Computed values

Compound; Symmetry; System; Functional; Remark; Result; experiment
cubic perovskite RbMnF3; -; at the r2SCAN+U geometry; r²SCAN+U with independent particles and r²SCAN+U's gap, at 589 nm; -; "refractive index (RI) 1.55; double refraction 0.000"; refractive index 1.478 (at 589 nm)
NaCl; -; -; LDA; of the electrons alone, at long wavelengths; "refractive index (RI) 1.63; double refraction 0.000"; refractive index 1.542 (powder, at 589 nm, grain immersion in white light)
β-Bi2Mo2O9; -; -; r²SCANh; of the electrons alone, at long wavelengths; "refractive index (RI) 2.16; double refraction 0.0404"; -
Ba(N3)2; P2_1/m, #11; -; HSE06+D3; of the electrons alone, at long wavelengths; "refractive index (RI) 1.70; double refraction 0.314"; -
BiCu3O2(SeO3)2Cl francisite; -; -; RPBE; of the electrons alone, at long wavelengths; "refractive index (RI) 2.45; double refraction 0.655"; -
zincblende AlP; -; -; RPBE; of the electrons alone, at long wavelengths; "refractive index (RI) 2.82; double refraction 0.000"; refractive index 3 (zincblende, 300 K)
cristobalite-type BPO4; I-4, #82; -; HSE06+D3; of the electrons alone, at long wavelengths; "refractive index (RI) 1.58; double refraction 0.00664"; refractive index 1.597 (high-cristobalite type, at 589 nm, mean index), size of the birefringence 0.0052 (at 1014 nm)
triclinic Ag2Mo2O7; -; -; r²SCAN+D3; of the electrons alone, at long wavelengths; "refractive index (RI) 2.37; double refraction 0.254"; -
ordered chalcopyrite ZnSnP2; -; -; revPBE+D3; of the electrons alone, at long wavelengths; "refractive index (RI) 3.40; double refraction 0.00195"; -
orthoferrite YbFeO3; Pnma; -; HSE06+D3; of the electrons alone, at long wavelengths; "refractive index (RI) 2.25; double refraction 0.0421"; size of the birefringence 0.042 (orthorhombic perovskite, at 633 nm)
Ba3Sr2Ti5O15; C2/m, #12; using r2SCAN+D4 cell and atomic positions; r2SCAN; of the electrons alone, at long wavelengths; "refractive index (RI) 2.42; double refraction 0.00263"; Ba0.6Sr0.4TiO3 (alloy, Pm-3m): refractive index 2.2 (film, at 790 nm)
scheelite-type CaMoO4; -; -; B3LYP; of the electrons alone, at long wavelengths; "refractive index (RI) 1.86; double refraction 0.00245"; refractive index 1.974 (powellite, tetragonal, at 589 nm), size of the birefringence 0.011 (powellite, at 589 nm)
BaCuB2O5; C2, #5; -; HSE06; of the electrons alone, at long wavelengths; "refractive index (RI) 1.70; double refraction 0.180"; -
CaNb2O6; Pbcn, #60; -; r²SCANh; of the electrons alone, at long wavelengths; "refractive index (RI) 2.04; double refraction 0.107"; refractive index 2.19 (along c, immersion in S-Se melts)
BaSi2O5; Pnma; -; HSE06+D3; of the electrons alone, at long wavelengths; "refractive index (RI) 1.61; double refraction 0.0279"; refractive index 1.617 (sanbornite (β, orthorhombic), at 589 nm, single value for biaxial crystal)
Ba2GdNbO6 double perovskite; I4/m, #87; -; LDA; of the electrons alone, at long wavelengths; "refractive index (RI) 2.25; double refraction 0.0278"; -
alpha-LiZnPO4; -; -; PBE; of the electrons alone, at long wavelengths; "refractive index (RI) 1.63; double refraction 0.0116"; -
antifluorite Mg2Ge; Fm-3m; on the r2SCAN structure; r²SCAN with independent particles and r²SCAN's gap; at long wavelengths; "refractive index (RI) 3.66; double refraction 0.000"; refractive index 3.9 (at 550 nm, approximate value)
CdCl2-type CoCl2; -; -; PBE+D3; "D3 may have made this false; of the electrons alone, at long wavelengths"; "refractive index (RI) 2.76; double refraction 1.17"; refractive index 1.51 (at 630 nm)
GdFeO3; Pnma; -; revPBE; of the electrons alone, at long wavelengths; "refractive index (RI) 3.21; double refraction 0.137"; -
fluorite-type SrCl2; -; -; PBE+D3; of the electrons alone, at long wavelengths; "refractive index (RI) 1.71; double refraction 0.000"; refractive index 1.65 (at 589 nm)
BaTm2ZnO5; Pnma, #62; -; LDA; of the electrons alone, at long wavelengths; "refractive index (RI) 2.14; double refraction 0.0203"; -
GaAs; -; geometry: r2SCAN; PBEsol; on the structure from r²SCAN, of the electrons alone, at long wavelengths; "refractive index (RI) 3.80; double refraction 0.000"; refractive index 3.6 (zincblende, single crystal, n0)
BeTe; F-43m, #216; -; r2SCAN; of the electrons alone, at long wavelengths; refractive index (RI) 2.61; refractive index 2.65 (at 589 nm)